We ran BEEF-vdW on Na₂BaPb in F4̄3m and found that its cell volume per atom is 36.3 A^3/atom. We ran optB86b-vdW on Sn₃TaS₂ in R3m and found that its cell volume per atom is 23.0 A^3/atom. We ran r²SCAN on LaRu₂Ge₂ in I4/mmm and found that its cell volume per atom is 18.9 A^3/atom. When LuCu in Pm3̄m is calculated with r²SCAN, the cell volume per atom is 19.0 A^3/atom. We ran HSE06 on KLuSe2 in R-3m and found that its cell volume per atom is 28.2 A^3/atom. When defect chalcopyrite mercury thiogallate is calculated with r²SCAN, the cell volume per atom is 22.9 A^3/atom. Measurements on HgGa2S4 (I-4) find a volume of 22.21 Å³/atom (diffraction). We ran HSE06+D3 on WMoSe₂S₂ in P6̄m2 and found that its cell volume per atom is 17.7 A^3/atom. When ZrRh₃B in Pm3̄m is calculated with r²SCAN, the cell volume per atom is 13.9 A^3/atom. When La₃Mg₂Be₂Si₄ in Pmmm is calculated with r²SCAN, the cell volume per atom is 20.9 A^3/atom. When Rb₃Ga₄AsBr₁₂ in I23 is calculated with r²SCAN+rVV10, the cell volume per atom is 32.0 A^3/atom. We ran r²SCAN on BaNi₂Si₂ in Cmcm and found that its cell volume per atom is 19.7 A^3/atom. In experiments on BaNi2Si2 (Cmcm), the volume is 19.70 Å³/atom (diffraction). When KHfS₂ in R3̄m is calculated with r²SCAN+rVV10, the cell volume per atom is 21.6 A^3/atom. We ran r²SCAN+rVV10 on rhodium ditelluride in Pnnm and found that its cell volume per atom is 23.8 A^3/atom. As measured, RhTe2 (Pa-3) has a volume of 22.27 Å³/atom (diffraction). When BaNiH₃ in Pm3̄m is calculated with r²SCAN, the cell volume per atom is 11.3 A^3/atom. We ran r²SCAN+U on rutile manganese(II) fluoride and found that its cell volume per atom is 13.2 A^3/atom. When it is measured, the volume is 13.10 Å³/atom (diffraction). We ran r²SCAN on YB2C2 in Pmmm and found that its cell volume per atom is 10.3 A^3/atom. When Nb₂Pt₂GaAl in P4̄m2 is calculated with HSE06, the cell volume per atom is 18.2 A^3/atom. We ran r²SCAN+rVV10 on SbS₂ in C2/m and found that its cell volume per atom is 24.1 A^3/atom. When CsAsSe₂ in Cm is calculated with HSE06, the cell volume per atom is 46.0 A^3/atom. Measurements on CsAsSe2 (Pbca) find a volume of 34.04 Å³/atom (diffraction). When Li₂B₂C in Cm is calculated with r²SCAN+rVV10, the cell volume per atom is 9.3 A^3/atom. When LiZnIn in Pnma is calculated with r²SCAN, the cell volume per atom is 18.1 A^3/atom. When Mg₂Ir₃Ge in P4/mmm is calculated with r²SCAN, the cell volume per atom is 14.4 A^3/atom. We ran optB86b-vdW on BiCH3Cl2 in Cm and found that its cell volume per atom is 19.3 A^3/atom. When MgCd₂MoO₆ in R3 is calculated with r²SCAN, the cell volume per atom is 12.1 A^3/atom.